Benchmark for PuSi (Pnma)

Volume: expt.: 21.85 Å³/atom (diffraction) | calculated: HISS 22.81 Å³/atom; PET-OMat-S (machine-learned potential) 21.61 Å³/atom; DFT-PBEsol 20.92 Å³/atom; GAM 21.94 Å³/atom; DFT-HSE06 22.61 Å³/atom; DFT-r2SCAN 22.41 Å³/atom; SevenNet-0 (machine-learned potential) 22.36 Å³/atom; MACE-MPA-0 (machine-learned potential) 21.91 Å³/atom
Density: expt.: 10.15 g/cm³ (orthorhombic, B27 (FeB type), calculated from lattice constants, X-ray) | calculated: DFT-PBEsol 10.8 g/cm³; DFT-r2SCAN 10.08 g/cm³
Net moment: expt.: 0.165 μB (saturation moment per atom, saturation magnetisation) | calculated: r²SCAN-L 2.855 μB/atom; PBEsol+SOC 2.576 μB/atom; GAM 3.03 μB/atom; DFT-r2SCAN 2.942 μB/atom; DFT (LDA) 2.763 μB/atom; DFT-HSE06 2.941 μB/atom; DFT-PBEsol 2.87 μB/atom; HISS 2.888 μB/atom